Simulation summary

With PBEsol, we obtain for a neutral vacancy on the silicon sublattice (site 2 of 5) in W<sub>2</sub>MoGeSi<sub>5</sub> in #107 (36-atom supercell, referenced to the pure elements) a ΔE<sub>f</sub> of 2.20 eV.

Calculations on Hf<sub>2</sub>SSe<sub>2</sub>Te in #156 with PBE+D3(BJ) yield a VRH shear modulus G of 24.83 GPa, an aggregate Young's modulus Y (VRH) of 60.14 GPa, a C11 of 102.7 GPa, a C12 of 18.59 GPa, a C13 of 11.13 GPa and a C33 of 47.66 GPa.

With HSE06@PBE, we obtain for a sheet of Ga2SeS in R3m (3 layers) a calculated band gap of 2.13 eV.

With HSE06@PBE, we obtain for a two-dimensional crystal of InGaSSe in #8 (1 layer thick) (remark: doubtful) an EA of 3.92 eV.

With r2SCAN, we obtain for a neutral vacancy on the boron sublattice (site 4 of 5) in Al<sub>3</sub>B<sub>5</sub>N<sub>8</sub> in #8 (32-atom simulation cell) an average nearest-neighbor outward relaxation at the defect site of 0.219 Å and a maximum atomic displacement in the host lattice of 0.248 Å.

With MACE-MPA-0 (machine-learned potential), we obtain for HfTa<sub>2</sub>O<sub>6</sub> in #139 a heat of formation of -2.90 eV per atom.

Calculations on ZrTiSi<sub>2</sub> in #31 with PET-OMat-S (machine-learned potential) (remark: without LO-TO splitting) yield an ω<sub>max</sub>(Γ) of 410 1/cm.

Calculations on tin replacing antimony in B<sub>2</sub>AsSb in #160 (on 1 of 7 sublattice sites) with revPBE+D3(BJ) yield a substitutional energy of 0.77 eV.

Calculations on a neutral Te vacancy (site 3 of 3) in a sheet of Ga2TeSe (36-atom cell, from the pure elements) with PET-MAD-S 1.6 (machine-learned potential) yield a ΔE<sub>f</sub> of 2.49 eV.

With LDA, we obtain for a two-dimensional crystal of 1T-tin(IV) sulfide (number of layers: 4) an EA of 5.69 eV. Experiment gives SnS2 (P-3m1) an electron affinity of 4.16 eV (single crystal, 300 K, slight surface contamination, possible band bending, XPS and IPES).

With PBEsol, we obtain for a (0 1 0) slab of PtGe<sub>2</sub> (platinum digermanide) in #58 (film thickness 15.5 Å) a surface formation energy of 1.30 J m-2.

With MACE-MPA-0 (machine-learned potential), we obtain for the AgCuI<sub>2</sub>(11-20) surface in #156 (film thickness 4.3 Å) a surface formation energy of 0.04 J m-2.

With PET-OMAD-S+D3(BJ) (machine-learned potential), we obtain for Zn<sub>2</sub>SnGeN<sub>4</sub> in #7 a heat of formation of -0.27 eV per atom.

With rev-vdW-DF2, we obtain for the SnSi<sub>3</sub>(1 0 0) surface in #12 (slab thickness 13.2 Å, H-passivated) an ionization potential (IP) of 4.83 eV.

With r2SCAN, we obtain for the ScAgGe(10-10) surface in #189 (film thickness 9.8 Å) a mean density of states in a window of roughly ±0.2 eV centred on E<sub>F</sub> of 0.503 states/eV per atom.

With r2SCAN, we obtain for the MgZnO<sub>2</sub>(0 1 0) surface in #8 (film thickness 4.9 Å) a calculated minimum direct band gap of 2.612 eV. In the lab, MgZnO2 (alloy, P63mc) shows a band gap of 4.5 eV (film).

Calculations on a two-dimensional crystal of WSSe with PBEsol (remark: doubtful) yield an EA of 4.00 eV.

With LAK, we obtain for Sn2Si4C5Ge in P3m1 a mean density of states in a window of roughly ±0.4 eV centred on E<sub>F</sub> of 0.097 states/eV per atom.

With PBEsol, we obtain for GeSi<sub>9</sub> in #119 a lattice constant a of 3.867 Å and a lattice constant c of 27.26 Å.

Calculations on AuPdSn<sub>2</sub> in #164 with WC yield a mean density of states in a window of roughly ±0.2 eV centred on E<sub>F</sub> of 0.382 states/eV per atom and a mean magnitude of the group velocity on the Fermi surface of 8.859 10⁵ m/s.

With PBE0@PBE, we obtain for the Cd<sub>2</sub>ZnSeTe<sub>2</sub>(0 1 0) surface in #44 (film thickness 6.6 Å) an EA of 3.46 eV.

Calculations on a neutral Si vacancy (site 1 of 2) in HfZrSi2O8 in I-4 (24-atom cell, from the pure elements) with PBE yield a ΔE<sub>f</sub> of 13.26 eV.

Calculations on a sheet of Sb2S3 in C2/m (1 layer) with PET-OMat-S+D3(BJ) (machine-learned potential) yield a heat of formation of -0.29 eV per atom.

Calculations on a two-dimensional crystal of P<sub>2</sub>Se<sub>3</sub> (diphosphorus triselenide) in #14 (1 layer thick) with r2SCAN+D3(BJ) yield an ionization potential (IP) of 5.69 eV.